Simulation summary

Crystal	Symmetry	Case	Functional	Remark	V/N [Å^3/atom]	experimental value
In₂GeCl₆	P3̄m1	-	r2SCAN+rVV10	-	25.1	-
Ni₄AgSe₈	F4̄3m	+1.6% axial strain in the [111] direction	hybrid DFT (HSE06)	-	20.3	-
Rb₂AgTlF₆	C2/m	-1% axial strain in the [100] direction	DFT (PBEsol)	-	17.9	-
Ta₂Nb₇	C2/m	at 2 GPa	hybrid DFT (HSE06)	-	17.7	-
Mg₅Ag₆Ga	Immm	-	HISS	-	18.1	-
Cu₂AlBO₄	I4̄	-	vdW-DF2	-	10.4	-
V₄TaIr₅	P4/mmm	-	DFT (r2SCAN)	-	14.1	-
PbGeSeO₆	P312	+1.5% axial strain in the [0001] direction	hybrid DFT (HSE06)	-	12.9	-
C2N2	Pbca	at 1 GPa	PET-OMat-S+D3(BJ) (machine-learned potential)	-	15.7	-
Sr₂TiSnO₆	Fm3̄m	-	DFT (PBEsol)	-	12.6	-
Rb₂NbBr₂I₄	C2/m	+1% axial strain in the [100] direction	vdW-DF-cx	-	36.9	-
InAuAs₂	C2/m	-	DFT (PBEsol)	-	21.6	-
Ni2AgIn4	R-3m	-	DFT (r2SCAN)	-	19.9	-
Ga₂Al₄As₃Sb₃	P3m1	-	DFT (LDA)	-	25.3	-
Fe5Co2	C2/m	-	EAM (force field)	-	11.5	-
SrCd6ZnAg3	Amm2	at 6 GPa	DFT (r2SCAN)	-	20.3	-
TaW₄TiN₆	P6̄m2	-	DFT (PBEsol)	-	10.1	-
Ni2AuSn	F-43m	-	DFT (PBEsol)	-	14.6	-
ordered Ga₀.₈Al₀.₂P	I4̄m2	at 3 GPa	DFT (PBEsol)	-	19.5	-
L12 PdCu3	Pm-3m	-2% uniaxial strain along [111]	MEAM (force field)	-	12.0	unstrained PdCu3 (Pm-3m): volume = 12.56 Å³/atom (diffraction)
RbNiO6I	P312	at 4.5 GPa	DFT (r2SCAN)	-	14.2	-
K₂MgCoH₆	P3̄m1	at 2.5 GPa	hybrid DFT (HSE06)	-	12.9	-
TiOsFeAl	F4̄3m	-	DFT (r2SCAN)	-	13.4	-
wurtzite CdO	P63mc	+2% uniaxial strain along [11-20]	PET-OMat-S (machine-learned potential)	-	17.1	unstrained CdO (Fm-3m): volume = 12.94 Å³/atom (diffraction)
NbCr4Mo2	R-3m	-	DFT (r2SCAN)	-	13.6	-
InSnO3	P-31m	-	DFT (r2SCAN)	-	17.2	-
A15 Nb	-	-	DFT (r2SCAN)	-	18.5	Nb (Im-3m): volume = 18.07 Å³/atom (diffraction)
Zr₄HfAlN₆	C2/m	-	DFT (r2SCAN)	-	12.9	-
Tl₃WO₃F₃	R3	-	DFT (r2SCAN)	doubtful: it relaxed to a cell whose proportions differ from the given one's by over 8%	18.4	-
Ta₃Nb₄	I4/mmm	-	DFT (r2SCAN)	-	18.0	-
ZrS₃	P2₁/m	-1.5% axial strain in the [001] direction	r2SCAN+D3(BJ)	-	20.5	-
VMn2Al5	I4/mmm	-	DFT (PBEsol)	-	13.6	-